DFT results

GaIn₃N₄ (Pmn2₁) by GGA-PBEsol (remark: without LO-TO splitting) -> maximum zone-center phonon frequency (no LO-TO splitting) 620 cm-1
ZrHf₂CuN (P4/mmm) by r²SCAN -> ΔH_f -0.76 eV per atom
Sr₂Li₂SSeF₂ (P4mm) by HSE -> calculated minimum vertical band gap 4.317 eV
zinc metavanadate (C2), +1.5% biaxial strain in the (100) plane by GGA-PBEsol -> static k value 13.0 [experimental value: unstrained ZnV2O6 (C2/m): static permittivity = 14.6 (polycrystal, microwave dielectric measurement)]
MoOBr₂I₂ (C2/m) by LDA (remark: without LO-TO splitting) -> maximum zone-center phonon frequency (no LO-TO splitting) 581 cm-1
InGa2AlSb2As2 (Cm), -1% uniaxial strain along [001] by r²SCAN -> lowest ω_opt(Γ) (< 0 if imaginary) 48.53 cm-1
CdB₂GeO₆ (R3̄) by r²SCAN -> density 5.185 g/cm³, mean nearest-neighbor separation 1.521 Å, unit-cell edge length a 4.696 Å, c-axis lattice parameter 15.23 Å, average Cd-site bond length (6 nearest neighbors) 2.319 Å
CsRb₂InBr₃Cl (Pm) by r²SCAN -> maximum zone-centre phonon frequency ω_max of the modelled cell 136.3 cm-1, mixing energy relative to CsRb₂InBr₄ and CsRb₂InCl₄ in the P2/m structure 4.700 meV per atom
NbPtAg₄ (F4̄3m) by r²SCAN-L -> ΔH_f 0.35 eV per atom
CdSnGe₂P₄ (I4̄), on the lattice of CdZnGe2P4 by TPSS -> N(E) within ~0.2 eV of E_F 0.543 states/eV per atom
BiSc₃Te₆ (R3m) by LDA (remark: doubtful: it includes the strain energy of another functional's geometry) -> ΔH_f -0.94 eV per atom
Ti₂Mo (Fmmm), on the lattice of V2Mo by HISS -> N(E) within ~0.2 eV of E_F 0.997 states/eV per atom, mean carrier speed at the Fermi energy 3.968 10⁵ m/s